DFT results

When K3WN3 (space group Cmcm) is calculated with hybrid DFT (HSE06), the calculated band gap is 2.5 eV.
We ran G0W0 with spin-orbit coupling on Cd4Te3Se (space group P-43m) and found that its calculated band gap is 1.4 eV.
When CrAlGe (space group Fdd2) is calculated with DFT (r2SCAN), the calculated band gap is 0.0 eV.
When Mg6NbO8 (space group Cmmm) is calculated with hybrid DFT (HSE06), the calculated band gap is 1.7 eV.
We ran hybrid DFT (HSE06) on AlSbTe (space group Pnma) and found that its calculated band gap is 1.5 eV.
We ran r2SCAN+D4 on zinc cyanamide (ZnCN2) (space group R-3m) and found that its calculated band gap is 2.5 eV. Experimentally, ZnCN2 (I-42d) has a band gap of 4.32 eV (indirect gap).
When CdZnW2N4 (space group P3m1) is calculated with hybrid DFT (HSE06), the calculated band gap is 0.0 eV.
We ran hybrid DFT (HSE06) on potassium dithioferrate (KFeS2) (space group Pbca) and found that its calculated band gap is 2.6 eV. Experimentally, KFeS2 (C2/c) has a band gap of 0.35 eV.
When ZnGa2SnN4 (space group Pc) is calculated with hybrid DFT (HSE06), the calculated band gap is 2.1 eV.
We ran PBE0 on CsReO4 (space group P213) and found that its calculated band gap is 7.1 eV.
When CeHf7O16 (space group P2) is calculated with TASK, the calculated band gap is 2.6 eV.
When LiSrB2 (space group I4/mmm) is calculated with r2SCAN+rVV10, the calculated band gap is 0.0 eV.